DFT results

crystal & space group & system & theory & remark & result & expt. \\
\hline
B1 BaO & - & - & G0W0 with spin-orbit coupling & - & computed band gap 3.8 eV & band gap = 4.2 eV (single crystal) \\
Mg2NiTa2O8 & C2/c & - & hybrid DFT (HSE06) & without scattering by spins & lattice thermal conductivity along a at 300 K by the Boltzmann equation in HSE06 4.23 W/(m K); lattice thermal conductivity along b at 300 K by the Boltzmann equation in HSE06 4.48 W/(m K); lattice thermal conductivity along c at 300 K by the Boltzmann equation in HSE06 5.84 W/(m K); mean lattice thermal conductivity with one isotope of each element at 300 K by the Boltzmann equation in HSE06 4.87 W/(m K); lattice thermal conductivity in its best direction at 300 K by the Boltzmann equation in HSE06 5.92 W/(m K) & - \\
CaHo2ZrN4 & Fmm2 & - & DFT (r2SCAN) & - & hydrostatic piezoelectric coefficient 10.7 pC/N; least principal strain coefficient in a field along the polar axis -7.5 pC/N; largest piezoelectric shear coefficient 78.5 pC/N; largest coupling of a shear thickness vibration 45.0 % & - \\
Sr3Ta2O7 & I4/mmm & - & DFT (r2SCAN) & - & energy of formation -3.1 eV per atom & - \\
Mg3In2S6 & R3 & - & DFT (PBEsol) & - & volume 24 Å³ per atom & - \\
cubic perovskite SrCrO3 & Pm-3m & - & DFT (r2SCAN) & - & share of the positive part of the expansion at 300 K that modes with a negative Grüneisen parameter cancel, by r2SCAN 0.00 %; mean linear thermal expansion at 300 K in the full quasi-harmonic approximation by r2SCAN 12.1 10⁻⁶/K & - \\
HgCd4Te5 & R3m & - & strained cells' stresses (r²SCAN+rVV10) & - & longitudinal modulus, as AMSET was given it 61 GPa & - \\
chalcopyrite CdSiAs2 & I-42d & - & r²SCAN+rVV10 & - & lattice thermal conductivity in its best direction at 300 K by the Boltzmann equation in r2SCAN 7.86 W/(m K) & - \\
MnPtSb & F-43m & - & DFT (r2SCAN) & - & energy of formation -0.6 eV per atom & - \\
TaGe & P213 & - & DFT (r2SCAN) & - & bulk modulus 188 GPa & - \\
rhombohedral BiFeO3 & R3c & temperature: 300, mass of: Bi, mass: 87.6 & Boltzmann equation in r²SCAN+U, with Bi's mass set to 87.6 & - & mean width of the phonons, as a share of their frequency, at 300 K by the Boltzmann equation in r2SCAN+U, with one element's mass changed 5.02 %; share of the lattice thermal conductivity that is tunnelling between modes at 300 K by the Boltzmann equation in r2SCAN+U, with one element's mass changed 14.61 %; share of the heat-carrying phonons' scattering that is by four-phonon collisions at 300 K by the Boltzmann equation in r2SCAN+U, with one element's mass changed 11.8 %; free path beyond which half of the heat is carried at 300 K by the Boltzmann equation in r2SCAN+U, with one element's mass changed 42.2 nm & - \\
Zr3GaC & Cmcm & (150) surface & DFT (r2SCAN) & - & surface energy 2.0 J/m² & - \\
huntite-type LaFe3(BO3)4 & - & - & Boltzmann equation in r²SCAN+U & - & share of the lattice thermal conductivity that is tunnelling between modes at 300 K by the Boltzmann equation in r2SCAN+U 13.07 %; mean width of the phonons, as a share of their frequency, in r2SCAN+U at 300 K 2.0 % & - \\
CaAu & Cmcm & (150) surface & r²SCAN+rVV10 & - & surface energy 0.9 J/m² & - \\
Y3InS6 & Cmc21 & - & hybrid DFT (HSE06) & - & computed band gap 3.0 eV & - \\
YMg4Pd & Pmma & - & DFT (r2SCAN) & - & bulk modulus 53 GPa & - \\
BaCu2O2 & I41/amd & - & DFT (r2SCAN) & - & lattice thermal conductivity along a at 300 K by the Boltzmann equation in r2SCAN 3.14 W/(m K); lattice thermal conductivity along b at 300 K by the Boltzmann equation in r2SCAN 3.14 W/(m K); lattice thermal conductivity along c at 300 K by the Boltzmann equation in r2SCAN 2.27 W/(m K); free path beyond which half of the heat is carried at 300 K by the Boltzmann equation in r2SCAN 10.1 nm; mean lattice thermal conductivity with one isotope of each element at 300 K by the Boltzmann equation in r2SCAN 2.86 W/(m K); share of the heat-carrying phonons' scattering that is by four-phonon collisions at 300 K by the Boltzmann equation in r2SCAN 16.0 % & - \\
CuSbS3 & R-3 & temperature: 300 & HSE06+D3 & - & lattice thermal conductivity in its best direction at 300 K by the Boltzmann equation in HSE06 15.38 W/(m K); mean lattice thermal conductivity with one isotope of each element at 300 K by the Boltzmann equation in HSE06 11.17 W/(m K); share of the heat-carrying phonons' scattering that is by four-phonon collisions at 300 K by the Boltzmann equation in HSE06 9.7 %; free path beyond which half of the heat is carried at 300 K by the Boltzmann equation in HSE06 103.2 nm; lattice thermal conductivity along a at 300 K by the Boltzmann equation in HSE06 15.38 W/(m K); lattice thermal conductivity along b at 300 K by the Boltzmann equation in HSE06 15.38 W/(m K) & - \\
monoclinic Dy2O3 & C2/m & - & DFT (r2SCAN) & - & lattice thermal conductivity in its best direction at 300 K by the Boltzmann equation in r2SCAN 4.57 W/(m K) & - \\
Ba3TaO6 & C2/m & - & DFT (r2SCAN) & - & spin polarisation of the current, negative for the minority spin -100 %; lowest plasma frequency of any direction 0.65 eV; highest plasma frequency of any direction 0.97 eV; resistivity times mean free path 84.4 10⁻¹⁶ Ω m²; resistivity times mean free path, along the best axis 59.3 10⁻¹⁶ Ω m²; resistivity times mean free path, along the worst axis 110.5 10⁻¹⁶ Ω m² & - \\
NaBiO2 & C2/c & - & DFT (r2SCAN) & - & density 7.06 g/cm³; energy above competing phases -19 meV/atom; cohesive energy 3.74 eV/atom & - \\
rhombohedral Ni3Se2 & R32 & - & DFT (r2SCAN) & - & bulk modulus 117 GPa & - \\
MgZn3S4 & P-43m & - & hybrid DFT (HSE06) & - & lattice thermal conductivity in its best direction at 300 K by the Boltzmann equation in HSE06 18.59 W/(m K) & - \\
α-FeSO4 & Cmcm & - & r²SCAN+U & - & computed least direct gap 3.28 eV & - \\
K3Ta7O19 & P63/m & - & r²SCAN+rVV10 & - & volume 12 Å³ per atom & - \\
Ra2PrInTe5 & Cmc21 & - & r²SCAN+rVV10 & - & volume 39 Å³ per atom & - \\
GaP & - & - & DFT (r2SCAN) & - & volume 20 Å³ per atom & volume = 20.24 Å³/atom (diffraction) \\
Fe3NiAs4 & Pm & - & DFT (r2SCAN) & - & largest atomic moment 2.16 μB; magnetisation 0.19 T; size of the spin polarisation at Fermi level 55 % & - \\
MnSb4O12 & P1 & - & r²SCAN+U & - & mean linear thermal expansion at 300 K in the full quasi-harmonic approximation by r2SCAN+U 5.9 10⁻⁶/K; share of the positive part of the expansion at 300 K that modes with a negative Grüneisen parameter cancel, by r2SCAN+U 2 % & - \\
Li2TeCl6 & P-31m & - & hybrid DFT (HSE06) & - & computed least direct gap 3.30 eV & - \\
Dy2O2(SO4) & C2/c & - & DFT (r2SCAN) & - & bulk modulus 138 GPa & - \\
Hf2ZrGeO8 & I-42m & - & DD-RSH-CAM with spin-orbit coupling & - & computed excess of the least direct gap over the band gap by DD-RSH-CAM 0.09 eV & - \\